* Be2Cu4SiGeSe8 [Imm2]: optPBE-vdW computed bandgap 0.00 eV
* GeSiC [Cm], (010) surface, 6.6 Å film: optB88-vdW computed bandgap 0.00 eV
* NiAu2Zn [P4mm], (110) surface, 4.0 Å film: PBEsol computed bandgap 0.00 eV
* La3SSb2 [P-3m1, #164]: PBEsol computed bandgap 0.00 eV
* HfSeTe [Cm, #8], two-dimensional crystal, 2 layers thick: HSE06+D3(BJ) computed bandgap 0.37 eV
* B3C5Ce3U [Pmm2, #25]: PBEsol computed bandgap 0.00 eV
* Au3In3Sn [R-3], (0001) surface, 11.3 Å film: HSE06 computed bandgap 0.00 eV
* Ga2SrZn [Cmcm, #63], (1 1 0) surface, thickness t = 8.5 Å: PBEsol computed bandgap 0.00 eV
* FePd2Au [P4/mmm]: HSE12s computed bandgap 0.00 eV
* MnN3Sr3 [P63/m, #176]: HSE06 computed bandgap 0.00 eV
* Ag2Pt4SSe5 [Cm, #8]: HSE06 computed bandgap 0.74 eV
* LaN2V [P3121, #152], (10-10) surface, thickness t = 6.4 Å: HSE12s computed bandgap 0.00 eV
* MgMn2F6 [R-3], (0001) surface, 15.2 Å film: HSE12 (remark: doubtful: the cell's symmetry or starting geometry may have kept it from a lower structure) computed bandgap 5.27 eV
* Zr3Au [P4/mmm]: HSE06 computed bandgap 0.00 eV [experiment: Zr3Au (Pm-3n): band gap 0 eV (a metal, no gap)]
* MnPd3Ga2 [P4/mmm]: HSE06 computed bandgap 0.00 eV
* CaZnAsH [R-3m], (11-20) surface, 6.1 Å film: HISS computed bandgap 1.86 eV
* Mg2PtSr [R3m, #160], (11-20) surface, thickness t = 11.5 Å: optB88-vdW computed bandgap 0.00 eV
* GePdS2Se [C2/m, #12]: GLLB-SC computed bandgap 1.84 eV
* In3NAsSb [Cm]: r2SCAN+SOC computed bandgap 0.00 eV
* Ca3Sn [P63/m], (0001) surface, 11.0 Å film: HSEsol computed bandgap 0.00 eV
* N2VY [P63/mmc, #194], (11-20) surface, thickness t = 4.6 Å: optPBE-vdW computed bandgap 0.00 eV
* BeCd2O3 [Cmc21, #36], (1 1 0) surface, thickness t = 5.0 Å: HSE12 computed bandgap 2.86 eV
* Au2Zn3 [Fdd2, #43], (1 0 0) surface, thickness t = 4.6 Å: HSE06 computed bandgap 0.00 eV
* Ba3PoSe2 [P-3m1, #164], (10-10) surface, thickness t = 12.3 Å: HSE06 computed bandgap 1.76 eV
* PdScY [P-62m, #189], (10-10) surface, thickness t = 6.1 Å: r2SCAN computed bandgap 0.00 eV
* Au3Cu7 [C2/m, #12], (1 0 0) surface, thickness t = 6.6 Å: HSE06 computed bandgap 0.00 eV
* AsInTeZn [R3m, #160]: LDA computed bandgap 0.15 eV
* VMo4 [C2/m], (010) surface, 6.6 Å film: HSEsol+SOC computed bandgap 0.00 eV
* Ag4Ca5Pd [P4/mmm, #123], (1 0 1) surface, thickness t = 7.1 Å: HISS computed bandgap 0.00 eV
* Zr2FeIn [P4/mmm], (110) surface, 11.1 Å film: HSE06 computed bandgap 0.00 eV
* LaPt2Y [Amm2, #38]: PBEsol computed bandgap 0.00 eV
* Al6Cu5Ni [Cmmm, #65], (0 1 0) surface, thickness t = 18.5 Å: HSE12s computed bandgap 0.00 eV